Computed values

At the r²SCAN level, Ga₄InSb₃As₂ (R3m) shows a V/N of 27.6 A^3/atom. At the SevenNet-l3i5 (machine-learned potential) level, Ta2W2Mo (I4mm) (+1% uniaxial strain along [100]) shows a V/N of 16.8 A^3/atom. At the MACE-MPA-0 (machine-learned potential) level, Y2Ag2TeSSe2 (Cm) shows a V/N of 25.5 A^3/atom. According to HSE, SnCu₂BeSeS₃ (P1) (at 5 GPa) has a calculated direct gap E_g,dir of 1.831 eV. According to r²SCAN, Fr2BaPbF6 (R3) has a maximum zone-centre vibrational frequency of the computational cell of 402.4 cm⁻¹ and a ΔE_mix vs. R3c FrPbF₃ and R3c FrBaF₃ of 4.052 meV atom⁻¹. According to vdW-DF2, GaTaSeCl₄ (C2) has a hole conductivity effective mass (directional harmonic mean) of 0.856 m_e. According to mBJ, Cd₃S₂Se (R3m) has a calculated direct gap E_g,dir of 2.169 eV. According to N12, SnTiLu (P4/nmm) has a calculated bandgap of 0.00 eV. According to DD-r2SCANH, AgSbTe₂ (Pnma) has a calculated direct gap E_g,dir of 1.181 eV. According to GGA-PBEsol, HfBaN₂ (P4/nmm) has a C33 of 140.9 GPa, a C44 of 33.78 GPa, a polycrystalline Poisson's ratio ν (Hill average) of 0.334, a longitudinal acoustic velocity (polycrystalline average) of 4.592 km/s, a S-wave velocity of the polycrystalline material of 2.291 km/s and an elastic Debye temperature θ_D of 295.0 K. At the optB86b-vdW level, VTiGe (Ima2) shows a calculated bandgap of 0.00 eV. At the BEEF-vdW level, YIrZn (Cmcm) shows a N(E) within ~0.2 eV of E_F of 0.444 states/eV per atom. According to HSEsol, GaAgZn₂Ba (I4mm) has a V/N of 22.2 A^3/atom. According to GGA-PBEsol, LaYOs2Ge2Si4 (Amm2) has a N(E) within ~0.2 eV of E_F of 0.373 states/eV per atom, a G_Hill of 59.48 GPa, an E_VRH of 154.5 GPa, a polycrystalline Poisson's ratio ν (Hill average) of 0.298, a longitudinal acoustic velocity (polycrystalline average) of 5.094 km/s and a S-wave velocity of the polycrystalline material of 2.730 km/s. According to PET-OMAD-S (machine-learned potential), SrLaSi2 (Cmcm) (remark: without LO-TO splitting) has a maximum zone-center phonon frequency (no LO-TO splitting) of 343 cm⁻¹. At the SOGGA level, CsNa4H5 (C2/m) shows a direction-averaged optical dielectric constant of 3.302 and a long-wavelength index of refraction (isotropic average) of 1.817. At the r2SCAN+D4 level, AgLi₂NaI₄ (I-42m) shows a ΔH_f of -1.28 eV atom⁻¹. At the MACE-MPA-0 (machine-learned potential) level, Nb₂TaN (C2/m) (remark: without LO-TO splitting) shows a maximum zone-center phonon frequency (no LO-TO splitting) of 584 cm⁻¹. At the MS0 level, ZnPt₃V₂ (P4/mmm) shows a N(E) within ~0.2 eV of E_F of 0.509 states/eV per atom. According to vdW-DF3-opt1, K2HfF4BrCl (Cm) has a CBM effective mass of 3.07 m_e. When GaP (F-43m) is measured, the formation enthalpy is -103.2 kJ/mol (298 K, tin solution calorimetry). At the PET-OMAD-S (machine-learned potential) level, GaP (P-6m2) shows a ΔH_f of 0.07 eV atom⁻¹. According to r²SCAN, NbAu₃Te₄ (P-43m) has an a-axis lattice constant of 6.279 angstrom, a volumetric mass density of 8.010 g/cm³, a nearest-neighbor distance averaged over all atoms of 2.719 angstrom, a min. Nb–1NN distance of 2.720 angstrom and a longest Nb–neighbour distance in the first coordination sphere of 2.720 angstrom. According to PET-OMAD-S (machine-learned potential), Cu₃Al (Pmmm) has a V/N of 12.1 A^3/atom. At the GGA-PBEsol level, Mg3Y3ZnSi2 (P-62m) shows a N(E) within ~0.2 eV of E_F of 0.499 states/eV per atom, a G_Hill of 54.35 GPa, an E_VRH of 130.3 GPa, a C11 of 132.0 GPa, a C12 of 29.32 GPa and a C13 of 51.42 GPa.